Calculated properties

Cu2ReCl6 in P-1 was studied in r2SCAN+rVV10, where its cell volume per atom equals 20.9 Å³/atom. The (001) surface of SrRu3O6 in C2/m was studied in r²SCAN, where its surface energy equals 0.85 J/m². A (100)-oriented surface of Mn2FeAl in Imm2 was studied in r²SCAN, where its electron work function equals 3.98 eV. The (2-1-11) surface of KNa11Rh6F36 in P3 was studied in r²SCAN (remark: may be polar), where its surface energy equals 0.30 J/m². A neutral oxygen-site vacancy (V_O) in Rb2CoTe3O12 in Pmna was studied in r2SCAN+U, where its vacancy-induced change in total magnetic moment equals 0.00 μB. Within GGA-PBEsol, pyrochlore neodymium iridate (remark: 4f moments left out) is found to have a net magnetization of 0.00 μ_B/atom. Within RPBE, a (001)-oriented surface of CeTh3Fe4Si4 in P4mm is found to have a non-dissociative N2 adsorption energy with the RPBE functional of -0.26 eV. ReAlSi in I4mm was studied in GGA-PBEsol, where its E_f equals -0.51 eV/atom. InSbSe in P3m1 was studied in r2SCANh, where its calculated energy band gap equals 0.87 eV. Within HSE, CdBe2S3 in Cmc21 is found to have a calculated energy band gap of 4.25 eV. Within r2SCAN+D4, (C16H17ONSe)(C16H17O2N) in P1 is found to have a cell volume per atom of 9.0 Å³/atom. CrTa2O8 in Pnma was studied in HSE, where its calculated direct gap Eg^dir equals 2.77 eV. Within r²SCAN, Ti2Si in I4/mcm is found to have a bulk modulus B0 of 149 GPa. Au8RuSb7F48 in P-1 was studied in r2SCAN+rVV10 (remark: the magnetic order is undecided), where its largest atomic magnetic moment equals 1.50 μB, its magnetization equals 0.04 T and its energy by which FM order is favored over the best competing order equals 0.0 meV per magnetic atom. LaReOsSi2 in I-4m2 was studied in r²SCAN, where its net magnetization equals 0.00 μ_B/atom. Within HSE, In2Te2Se in Cc is found to have a calculated direct gap Eg^dir of 1.69 eV. Within r²SCAN, Mg12Zn7Al2 in P3 is found to have a ρ of 3.44 g/cm^3, a signed distance to the hull of all other phases (positive above) of 29 meV/atom, a cohesive energy of the solid of 1.87 eV/atom and a Fermi-level density of states of 0.30 per eV per atom. Within GGA-PBEsol, ordered Ba1.5Sr0.5Ge in P21/m is found to have a bulk modulus B0 of 26 GPa. Within HSE, lanthanum oxybromide (LaOBr) in I4/mmm is found to have a calculated direct gap Eg^dir of 5.67 eV. In experiments on LaOBr (P4/nmm), the optical gap is 5.35 eV (powder, diffuse reflectance edge). Al2SiS2 in P-3m1 was studied in the study of doping limits (r2SCAN+rVV10, against HSE06's band edges), where its E_pin(p-type) − E_VBM equals -0.88 eV. Within r²SCAN, LaYbYHfSe6 in R3 is found to have a calculated energy band gap of 0.38 eV. Y12O11(O2)7 in P1 was studied in r2SCAN+rVV10, where its G-modulus equals 47 GPa and its modulus of elasticity equals 129 GPa. MoFe7As16 in P2/m was studied in r²SCAN (remark: the magnetic order is undecided), where its net magnetization equals 0.00 μ_B/atom. Within HSE, ZrSn2 in Fddd is found to have a ρ of 7.15 g/cm^3 and a signed distance to the hull of all other phases (positive above) of 171 meV/atom. Within the study of a defect (r2SCAN, against HSE06's band edges), a gold interstitial defect (Au_i) in palmierite-type strontium phosphate is found to have an energy of formation of the defect with the Fermi energy at the gap centre, in the growth limit that favours it of 5.80 eV and a formation energy of interstitial Au at mid-gap, referenced to elemental Au of 5.80 eV. barium digermanate (BaGe2O5) in Cmce was studied in HSE, where its cell volume per atom equals 12.3 Å³/atom. Within HSE, La5Y3O12 in I212121 is found to have a calculated energy band gap of 4.70 eV. ZnGaIO6 in P321 was studied in r2SCAN+rVV10, where its bulk modulus B0 equals 176 GPa. CrSiTe3 in R-3 was studied in r2SCAN+rVV10, where its bulk modulus B0 equals 31 GPa. In the lab, it shows a bulk modulus of 37 GPa. Within the study of a defect (r2SCAN, against HSE06's band edges, with one trapped carrier's self-interaction removed), a substitutional zinc impurity at the indium site (Zn_In) in magnesium indium sulfide (MgIn2S4) in I-42m is found to have an energy of formation of the defect with the Fermi energy at the gap centre, in the growth limit that favours it of 0.94 eV. Within r²SCAN, TbMg2Ni in Cmcm is found to have a bulk modulus B0 of 61 GPa. RhMoTe4 in C2/m was studied in r2SCAN+D4, where its ρ equals 7.83 g/cm^3 and its Fermi-level density of states equals 0.323 per eV per atom.